At the PET-OMat-S+D3(BJ) (machine-learned potential) level, GeHfPt (F-43m, #216) (in the unit cell of TiPtGe) shows a longitudinal sound velocity v_l (polycrystalline) of 4.813 km s⁻¹, a transverse sound velocity v_t of the polycrystalline aggregate of 2.216 km s⁻¹ and a Debye temperature from elastic constants of 287.1 K. At the GW (G₀W₀@PBE) level, cubic perovskite LiO3Ta shows a calculated minimum direct band gap of 4.575 eV. In the lab, LiO3Ta (R3c) shows a smallest direct gap of 4.9 eV (298 K). At the PBEsol level, InO3Y (R3c, #161) shows a mean atomic volume of 13.5 Å³ per atom. In the lab, InO3Y (P63cm) shows a volume of 13.86 Å³/atom (diffraction). According to PBE+U, AgO10V4 (Cm, #8) has a heat of formation of -2.12 eV per atom. According to PBEsol+SOC, SiV (Cmmm, #65) has a density of states within about 0.2 eV of the Fermi energy of 0.722 states/eV per atom. At the PET-OMat-S+D3(BJ) (machine-learned potential) level, Al3N8Ta3 (Pm, #6) (remark: without LO-TO splitting) shows a highest optical phonon frequency at Γ of 936 1/cm. At the PBE level, Ge2SeSn4Te5 (P3m1, #156) (+3% (0001) biaxial strain) shows a mean atomic volume of 31.4 Å³ per atom. According to PBEsol, GaO3Sc (R3c, #161) has an average electron effective mass of 0.48 mₑ. At the PBE level, C5Si4Ti (R3m, #160) shows a mean atomic volume of 11.0 Å³ per atom. At the HSE06@PBE level, AlGa2N4Y (Pm, #6) (-0.8% (001) biaxial strain) shows a calculated minimum direct band gap of 3.441 eV. According to LDA, ReS2Se2Ta (P-6m2, #187) has a density of states within about 0.2 eV of the Fermi energy of 0.781 states/eV per atom and a spin polarisation of the electronic states near the Fermi level of 7.10 %. At the MACE-MPA-0 (machine-learned potential) level, AlCo3 (Pm-3m) shows a mean atomic volume of 11.3 Å³ per atom. According to PBEsol, As2CdO6 (P-31m, #162) (+3% (0001) biaxial strain) has a mean atomic volume of 11.6 Å³ per atom. When unstrained As2CdO6 (P-31m) is measured, the volume is 10.91 Å³/atom (293 K, diffraction). At the BLYP level, HfMoCN (R3m) shows a mean atomic volume of 11.6 Å³ per atom. According to r2SCAN+rVV10, ordered Zr0.25Ti0.75O2 (C222, #21) (+0.5% uniaxial strain parallel to [010]) has a calculated E_g of 2.67 eV. At the PBEsol level, BaHf2O6Sr (P4/mmm, #123) (-0.8% (110) biaxial strain) shows a lattice parameter a of 5.823 Å, a lattice constant c of 4.091 Å, a ρ of 8.117 g/cm^3, an average nearest-neighbour interatomic distance of 2.201 Å, a smallest first-neighbour distance of oxygen of 2.045 Å and a maximum first-shell bond length around oxygen of 2.080 Å.